First-principles data

At the r2SCAN+rVV10 level, Ca3Cu2O5 (Immm) shows a largest atomic moment of 0.48 μB, a magnetisation of 0.00 T and a lead of parallel spins over the best other order of -85 meV per magnetic atom. At the a hydrogen-like model (on r2SCAN's band mass) level, an Au interstitial defect in zinc(II) oxide (remark: a hydrogen-like estimate) shows a defect's donor level, below the conduction-band bottom of 0.03 eV and a defect's deepest level, from the nearer band edge of 0.03 eV. At the r2SCAN level, a neutral O-site vacancy in Lu₂O₅Zr (Cmcm, orthorhombic) (O-rich chemical potentials) shows a formation energy of 6.8 eV. According to PBEsol ΔSCF, scaled to measurement, GdMoO4F (P21/c) has an estimated energy of Ce³⁺'s lowest 4f-5d absorption of 3.19 eV.